Calculated properties

PtNi3SiGe3 (Pm, no. 6) by DFT (PBE) → formation energy per atom -0.4 eV/atom
GeVCSn (Pmm2), on the lattice of GeSiCSn by DFT (PBEsol) → D(E) averaged from about 0.2 eV below to about 0.2 eV above EF 0.624 states/eV per atom, Fermi velocity averaged over the Fermi surface 3.900 10⁵ m/s
RbTiOSe (Pmm2) by DFT (PBEsol) → formation energy per atom -1.5 eV/atom
GeO, sheet by HSE06 hybrid DFT → ionization energy 6.4 eV
Y2Co2Al2O9 (Pbam) by PBE+U → max. atomic spin moment ms 2.920 μ_B
GST124 (GeSb2Te4) (I-4m2, no. 119) by SevenNet-l3i5 (machine-learned potential) → volume per atom 32 A^3/atom
GePSe3 (C2/m, no. 12) by HSE06@PBE → theoretical bandgap energy 1.2 eV
CdHg2Zn5S8 (Pm, no. 6) by PBE0@PBE → theoretical minimum direct band gap 2.840 eV
InGa3N4 (P3m1) by GW (G0W0 from PBE) → theoretical minimum direct band gap 1.245 eV [measured: In0.25Ga0.75N (alloy, wurtzite, P63mc): band gap 2.71 eV (film, spectroscopic ellipsometry)]
AgCu2I3 (I-4m2, no. 119) by GFN1-xTB (tight binding) → average electron effective mass 0.22 m0
BaSrZr2O6 (Amm2, no. 38) by GLLB-SC → theoretical minimum direct band gap 6.529 eV
Zr2HfTiO8 (Immm) by DFT (PBE) (remark: doubtful: it includes the strain energy of another functional's geometry) → formation energy per atom -3.3 eV/atom